tetragonal caesium superoxide by r2SCAN -> lattice parameter a 4.407 Å, length of lattice vector c 7.387 Å [experiment: a = 6.293 Å (tetragonal)]
ZrCl3 (space group P63/mcm) by vdW-DF-cx -> lattice parameter a 6.451 Å, length of lattice vector c 6.007 Å [experiment: a = 6.36 Å (β-TiCl3 type, X-ray diffraction)]
B2 RhHf by r2SCAN+D3 -> lattice parameter a 3.240 Å [experiment: a = 3.227 Å (CsCl type, X-ray diffraction)]
iodine(I) chloride (ICl) (space group No. 14) by rVV10 -> lattice parameter a 11.672 Å, unit-cell parameter b 4.330 Å, length of lattice vector c 11.984 Å, interaxial angle β 117.68 °
half-Heusler SnPtTi (space group No. 216) by HSE06 -> lattice parameter a 6.167 Å [experiment: a = 6.16 Å (diffraction)]
LuCd4O10B3 (space group No. 8) by BLYP -> lattice parameter a 8.095 Å, unit-cell parameter b 16.118 Å, length of lattice vector c 3.530 Å, interaxial angle β 100.36 °
hexavanadium tridecaoxide (V6O13) (space group No. 12) by optB86b-vdW -> lattice parameter a 11.861 Å, unit-cell parameter b 3.673 Å, length of lattice vector c 10.121 Å, interaxial angle β 100.73 ° [experiment: a = 11.922, b = 3.68, c = 10.138 Å (on the paper's own axes)]
cubic perovskite barium lithium fluoride by RPBE -> lattice parameter a 4.120 Å [experiment: a = 3.995 Å]